DFT results

At the HSE06+D3 level, C$_4$H$_6$N$_6$O$_3$ (C2/c, no. 15) (external pressure of 4 GPa) shows a calculated minimum direct energy gap of 3.479 eV.

At the MACE-MPA-0 (machine-learned potential) level, CoGaNiPt (P4/nmm, no. 129) shows a stiffness matrix element C44 of 86.42 GPa, an isotropic Poisson ratio (VRH) of 0.339, a polycrystalline P-wave velocity of 4.707 km s⁻¹, a S-wave velocity of the polycrystalline material of 2.323 km s⁻¹ and a Debye temperature from elastic constants of 330.3 K.

At the DFT (LDA) level, Ir$_3$Si$_2$ (P$\bar{3}$m1, no. 164) (under biaxial strain of +1% in the (0001) plane) shows a calculated electronic band gap of 0.00 eV.

According to DFT-r2SCAN, RhRu$_3$ (Pmm2, no. 25) has a mass per unit volume of 12.40 g/cm^3, an average nearest-neighbor distance of 2.648 angstrom, an a-axis lattice constant of 2.706 angstrom, a unit cell dimension b of 4.282 angstrom, a lattice constant c of 4.692 angstrom and a mean Rh-site bond distance (CN = 12) of 2.680 angstrom.

According to MACE-MPA-0 (machine-learned potential), Cs2CuSnTeSe3 (Cm) has a mean atomic volume of 35.9 Å^3/atom.

At the DFT-r2SCAN level, CN$_4$Ru$_2$Ta$_3$ (P3m1, no. 156) shows a ΔH$_f$ of -0.36 eV per atom.

According to PET-OMat-S (machine-learned potential), GeLi$_2$MnSe$_4$ (I$\bar{4}$2m, no. 121) has a bulk modulus K of 35 GPa.

At the PET-MAD-S 1.6 (machine-learned potential) level, AgCaFTe (P4/nmm, no. 129) shows a mean atomic volume of 21.0 Å^3/atom.

According to DFT-r2SCAN, O$_{16}$SeSr$_2$TeV$_4$ (C2/m, no. 12) (uniaxially strained by +1.5% along [100]) has a mean atomic volume of 15.3 Å^3/atom.

According to DFT-HSE06, MoZrTi2O8 (P422) has a total magnetic moment per atom of 0.17 μ_B/atom.

According to DFT-r2SCAN, B$_2$Ir$_3$U (P6/mmm, no. 191) (uniaxially strained by +1% along [0001]) has a mean atomic volume of 13.6 Å^3/atom. As measured, unstrained B2Ir3U (P6/mmm) has a volume of 13.24 Å³/atom (diffraction).

According to DFT-PBEsol, Pb3O4 (Pbam) (+1% biaxial strain in the (001) plane) has a direction-averaged hole mass m$_h$ (harmonic mean) of 0.465 m₀, a strain-induced change in total energy of 0.832 meV per atom and a ⟨σ$_∥$⟩ (tension positive) of 0.774 GPa.

At the rev-vdW-DF2 level, Bi$_3$Se$_4$ (R$\bar{3}$m, no. 166) shows an average DOS within approximately ±0.2 eV of the Fermi level of 0.419 states/eV per atom.

According to r2SCAN+D3(BJ), GeS2 (P42/nmc) has a calculated electronic band gap of 1.55 eV. Measurements on GeS2 (amorphous) find an optical gap of 3.07 eV (298 K, Tauc gap).

At the DFT-r2SCAN level, cubic perovskite NaNbO$_3$ (external pressure of 8 GPa) (remark: doubtful) shows an average electron effective mass of 0.41 m₀.

According to DFT-r2SCAN, CoGaLuO$_4$ (Cm, no. 8) has an a-axis lattice constant of 5.875 angstrom, a unit cell dimension b of 3.388 angstrom, a lattice constant c of 8.610 angstrom, a mass per unit volume of 7.319 g/cm^3, an average nearest-neighbor distance of 1.981 angstrom and a β angle of the conventional unit cell of 103.3 degrees.